Compound & Symmetry & Case & lab value & Theory & Result \\
\hline
bismuth oxide (Bi2O3) & Fd-3m, #227 & - & - & r2SCAN+rVV10 & magnetization M 0.00 μ_B/atom \\
Rb2Si4O9 & P-1, #2 & (011) face & - & DFT-r2SCAN & surface formation energy 0.42 J/m2 \\
AgNO3 & P212121 & - & AgNO3 (Pbca): volume = 12.97 Å³/atom (diffraction) & HSE06+D3 & cell volume per atom 13.1 Å³/atom \\
rubidium thorium selenide (Rb12Th6Se19) & Cm, #8 & - & - & r2SCAN+rVV10 & magnetization M 0.00 μ_B/atom \\
thulium cobalt carbide (TmCoC2) & Amm2, #38 & - & - & DFT-r2SCAN & absolute ratio of negative- to positive-Grüneisen mode contributions to thermal expansion at 300 K, calculated with r²SCAN 0.00 %; mean linear thermal expansion coefficient at 300 K within the full quasi-harmonic approximation (r2SCAN) 7.4 ppm/°C \\
copper gallium sulfide (Cu3GaS4) & I-42m, #121 & - & - & DFT-r2SCAN & bulk modulus B 88 GPa \\
intermetallic Ta2VRe2 & I4/mmm, #139 & spin-orbit: if heavy & - & the bands' velocities (r2SCAN, with PBEsol's spin-orbit correction) & r2SCAN plasma energy including any spin-orbit correction 4.75 eV \\
Zn2W3O8 & P63mc & temperature: 300 & - & DFT-HSE06 & largest eigenvalue of the κl tensor at 300 K (HSE06 + BTE) 14.23 W/m·K; isotopically pure mean κL at 300 K (HSE06, BTE) 11.84 W/m·K; relative contribution of four-phonon processes to the scattering of heat-carrying modes at 300 K, from the Boltzmann transport equation with HSE06 4.7 %; phonon mean free path at which the normalized cumulative κL reaches 0.5 (BTE with HSE06, T = 300 K) 92.3 nm; lattice contribution to the a-axis thermal conductivity at 300 K (HSE06 + BTE) 14.23 W/m·K; HSE06 phonon thermal conductivity in the b direction at 300 K from Boltzmann transport theory 14.23 W/m·K \\
hafnium sulfide (HfS2) & P63/mmc, #194 & - & - & TASK & theoretical Eg^dir − Eg (TASK) 0.85 eV \\
hafnium telluride (Hf3Te2) & I4/mmm, #139 & (001) face & - & r2SCAN+rVV10 & vacuum work function 4.09 eV \\
Mg5Bi4Y15AsSe15 & R-3m, #166 & - & - & r2SCAN+rVV10 & volumetric mass density 5.85 g cm⁻³; E_hull (compound itself excluded from the hull) 121 meV/atom; cohesive energy (E_coh) 4.81 eV per atom; electronic density of states at the Fermi level N(EF) 0.35 per eV per atom \\
ordered BaMg0.5Cd1.5As2 & P-4m2, #115 & carriers: both & - & DFT-HSE06 & smallest HSE06-calculated vertical energy distance from the hole band to the next band near the VB edge 0.57 eV; HSE06 contrast between electron and hole directions 74.8; HSE06 mean effective mass m* of the heavier charge carrier 0.32 mₑ \\